Calculated properties

| formula | symmetry | case | method | remark | result | lab value |
|---|---|---|---|---|---|---|
| MgZnSe2 | P3m1 | (11-20) surface, 6.1 Å film | PBEsol | - | valence band maximum below the vacuum level 5.97 eV | - |
| Al6PAs3Sb2 | P1 | substitutional Sn on the As site (site 3 of 3), 1 in 6 | r2SCAN | doubtful: it includes the strain energy of another functional's geometry | energy of substitution 2.37 eV | - |
| face-centered cubic Au | - | (001)-oriented surface, 8.3 Å film | PBE | - | theoretical E_g 0.00 eV | bulk Au (Fm-3m): band gap 0 eV (a metal, no gap) |
| CuP2 | P21/c | (110) surface, 3.5 Å film | PBE | doubtful: it includes the strain energy of another functional's geometry | surface energy 0.76 J/m^2 | - |
| aluminum gallium nitride AlGa5N6 | P31m | (10-10)-oriented surface, 4.8 Å film | PBE | - | EA 4.25 eV | - |
| zinc-blende CdSe | F-43m | (110) surface, 11.0 Å film | PBE | - | surface energy 0.27 J/m^2 | - |
| α-quartz GeO2 | P3221 | (0001) surface, 9.6 Å film | LDA | - | valence band maximum below the vacuum level 8.41 eV | - |
| W3MoS3Se5 | P3m1 | I substituting for Se (site 4 of 5), 1 in 15 | PBE+D3(BJ) | - | energy of substitution 1.76 eV | - |
| D022 TiAl3 | I4/mmm | - | PBEsol | - | cell parameter a 3.818 Å; lattice parameter c 8.547 Å; ρ_calc 3.434 g/cm^3; ⟨d_NN⟩ 2.700 Å; shortest interatomic distance 2.700 Å | a = 3.84, c = 8.596 Å (tI8), density 3.4 g/cm³ |
| theta-Al2Cu | I4/mcm | (101)-oriented surface, 9.4 Å film | PBEsol | - | surface energy 1.33 J/m^2 | - |
| NaBiSO | I41md | - | PBE | - | atomic volume 19.7 Å3/atom | - |
| cadmium telluride CdTe | - | (10-10) thin film, about 12 Å thick | PBEsol+D3(BJ) | - | EA 4.23 eV | - |
| GaLuO3 | R3c | - | MACE-MPA-0 (machine-learned potential) | - | atomic volume 11.6 Å3/atom | - |
| lead zirconium titanium oxide Pb3ZrTi2O9 | Cm | substitutional Cl on the O site (site 3 of 6), 1 in 18 | LDA | - | energy of substitution 2.93 eV | - |
| fluorite-type CoSi2 | - | substitutional Au on the Co site, 1 in 8 | r²SCAN+rVV10 | - | average DOS within approximately ±0.4 eV of the Fermi level 0.247 states/eV per atom | - |
| Sn2Ge2SSe3 | Pm | - | HSE06@PBE | - | theoretical E_g 1.05 eV | - |
| titanium vanadium oxide TiVO4 | I-4m2 | - | TPSS | - | average DOS within approximately ±0.4 eV of the Fermi level 0.428 states/eV per atom; spin polarisation near the Fermi level 93.08 %; maximum local spin moment 0.968 μB | - |
| Nb2O5 | P2/m | - | PBE0@PBE | - | theoretical E_g 4.10 eV | band gap 3.1 eV (monoclinic, powder, diffuse reflectance spectroscopy) |
| hafnium niobium nitride Hf3NbN4 | Pm-3m | substitutional Se on the N site (next to 4 Hf and 2 Nb), 12.5% Se | PBEsol | - | average DOS within approximately ±0.4 eV of the Fermi level 0.404 states/eV per atom | - |
| Cd3S2Se | P3m1 | - | PBE | - | cell parameter a 4.244 Å; lattice parameter c 10.41 Å; ρ_calc 4.912 g/cm^3; ⟨d_NN⟩ 2.579 Å; shortest interatomic distance 2.558 Å | - |
| beta-HgS | - | (110)-oriented surface, 8.3 Å film | PW91 | doubtful: it includes the strain energy of another functional's geometry | surface energy 0.17 J/m^2 | - |
| InHF2 | P4/mmm | substitutional O on the F site, 25% O | HSE06 | - | theoretical occupied-unoccupied gap 1.954 eV; net spin magnetisation per cell 1 μB; maximum local spin moment 0.762 μB | - |
| In3Ga2As3Sb2 | R3m | (11-20)-oriented surface, 8.6 Å film | HSE06 | - | valence band maximum below the vacuum level 5.13 eV | - |
| barium magnesium antimonide BaMg2Sb2 | P-3m1 | (10-11)-oriented surface, 11.2 Å film | LDA | - | valence band maximum below the vacuum level 4.62 eV | - |